TiPtCuZn (I-4m2) was studied in LDA, where its density of states within about 0.2 eV of the Fermi level equals 0.767 states/eV per atom and its mean Fermi velocity equals 3.094 10⁵ m/s.

Within r²SCAN, L12 TaRh<sub>3</sub> (Pm-3m) ([110] axis strained uniaxially by -2.4%) is found to have a density of states within about 0.2 eV of the Fermi level of 0.482 states/eV per atom, a mean Fermi velocity of 5.659 10⁵ m/s, an energy relative to the unstrained cell of 12.43 meV/atom and a uniaxial stress, positive in tension of -11.88 GPa.

rock-salt TiC (Fm-3m) (+1.5% uniaxial strain along [110]) was studied in LDA, where its volume equals 9.8 Å³/atom. As measured, unstrained TiC (Fm-3m) has a volume of 10.13 Å³/atom (diffraction).

Within GGA-PBEsol, In<sub>4</sub>AsN<sub>3</sub> (Pm-3m) is found to have a volume of 15.3 Å³/atom.

Within vdW-DF3-opt2, Pb<sub>2</sub>TeBr<sub>2</sub> (R-3m) is found to have a formation energy of -0.84 eV/atom.

Within rVV10, GeAsSe (Pnna) ([010] axis strained uniaxially by +0.75%) is found to have a theoretical smallest direct gap of 1.093 eV.

KAu<sub>2</sub>SbSe<sub>4</sub> (I-42m) (in the KAg<sub>2</sub>SbSe<sub>4</sub> lattice) was studied in HSE06, where its theoretical band gap equals 0.00 eV.

Within PET-OMat-S (machine-learned potential), CaZr<sub>2</sub>Pt<sub>2</sub> (I4/mmm) is found to have a shear modulus (Hill average) of 33.10 GPa, a Young's modulus (Hill average) of 89.68 GPa, an elastic constant C11 of 153.2 GPa, an elastic constant C12 of 77.25 GPa, an elastic constant C13 of 80.22 GPa and an elastic constant C33 of 143.7 GPa.

lithium peroxide (P-62m) ([1-100] axis strained uniaxially by +1%) was studied in HSE06, where its theoretical band gap equals 4.13 eV. As measured, unstrained LiO (P63/mmc) has an optical gap of 3.0 eV (powder, 295 K, UV/Vis diffuse reflectance).

Nb<sub>3</sub>Co<sub>2</sub>Cu (P-3m1) ([11-20] axis strained uniaxially by +1%) was studied in r²SCAN, where its mean transverse strain equals -0.320 %.

Ti<sub>6</sub>InSn (P-6m2) was studied in MS2, where its density of states within about 0.2 eV of the Fermi level equals 0.829 states/eV per atom.

Ba<sub>2</sub>PbSrO<sub>4</sub> (P4/mmm) was studied in r²SCAN (remark: doubtful: the cell and its end members may not have kept one structure), where its energy of mixing from Ba3SrO4 and Pb3SrO4 in the Pm-3m structure equals -12.68 meV/atom.

CdI2-type tin diselenide ([11-20] axis strained uniaxially by +3%) was studied in PET-OMat-S+D3(BJ) (machine-learned potential) (remark: doubtful: it relaxed to a cell whose proportions differ from the given one's by over 8%), where its energy relative to the unstrained cell equals 4.067 meV/atom and its uniaxial stress, positive in tension equals 1.832 GPa.

ScCuSe<sub>2</sub> (P-42<sub>1</sub>m) was studied in HSE06, where its elastic Debye temperature equals 315.3 K.

Within r²SCAN, ordered Mg<sub>0.5</sub>Zn<sub>0.5</sub>BeS<sub>2</sub> (P-42m) (biaxially strained by -1% in the (001) plane) is found to have an energy relative to the unstrained cell of 1.276 meV/atom and a mean in-plane stress, positive in tension of -1.180 GPa.

PtTe (R3m) was studied in OFR2, where its volume equals 22.2 Å³/atom. In experiments on PtTe (P63/mmc), the volume is 19.93 Å³/atom (diffraction).

TiSnTe<sub>4</sub> (I-4) was studied in PET-OMAD-S (machine-learned potential) (remark: without LO-TO splitting), where its highest zone-center phonon frequency equals 291 cm-1.

Within PET-OMat-S (machine-learned potential), Fe2PtPd (Cmmm) (remark: without LO-TO splitting) is found to have a highest zone-center phonon frequency of 268 cm-1.

Within optB86b-vdW, H<sub>2</sub>Pb<sub>2</sub>SOI<sub>2</sub> (Cm) (remark: doubtful: the cell and its end members may not have kept one structure) is found to have an energy of mixing from HPbOI and HPbSI in the C2/m structure of 48.50 meV/atom.

Within r²SCAN, Fe2Pt3Co (C2/m) is found to have a density of states within about 0.2 eV of the Fermi level of 0.394 states/eV per atom, a spin polarisation near the Fermi level of -36.09 % and a largest spin moment on one atom of 3.407 μB.

ordered Mg<sub>0.5</sub>Zn<sub>0.5</sub>SiAs<sub>2</sub> (Pc) was studied in HSE06 (remark: without LO-TO splitting), where its highest zone-center phonon frequency equals 415 cm-1.

In2Ga4PAs5 (Pmm2) was studied in B3LYP, where its theoretical smallest direct gap equals 0.790 eV.

L10 VIr (P4/mmm) was studied in PET-OMat-S (machine-learned potential), where its volume equals 13.9 Å³/atom. As measured, it has a volume of 14.00 Å³/atom (diffraction).

MgCd2S2Se (I-4m2) (+2.4% biaxial strain in the (001) plane) was studied in r²SCAN (remark: without LO-TO splitting), where its highest zone-center phonon frequency equals 334 cm-1.